First-principles data

Zr4AgCu [P4/mmm] / OFR2 / average volume per atom: 19.9 Å³/atom
SnAs [P6<sub>3</sub>/mmc] / PET-OMAD-S (machine-learned potential) / average volume per atom: 23.7 Å³/atom
MgNbCu<sub>4</sub> [F-43m] / DFT-r2SCAN / average volume per atom: 13.7 Å³/atom
Ba<sub>3</sub>NBi [P6<sub>3</sub>/mmc] / rev-vdW-DF2 / average volume per atom: 35.2 Å³/atom
LiO [C2/m] / DFT-r2SCAN / average volume per atom: 8.7 Å³/atom [measured: LiO (P63/mmc): volume = 8.37 Å³/atom (diffraction)]
AlN [Fm-3m], -1% biaxial strain in the (111) plane / vdW-DF-C09 / average volume per atom: 8.3 Å³/atom [measured: unstrained AlN (P63mc): volume = 10.43 Å³/atom (diffraction)]
Mg<sub>4</sub>ZnO<sub>5</sub> [R3m] / DFT-r2SCAN / average volume per atom: 11.9 Å³/atom
HfNI [P4/nmm] / r²SCAN+rVV10 / average volume per atom: 21.7 Å³/atom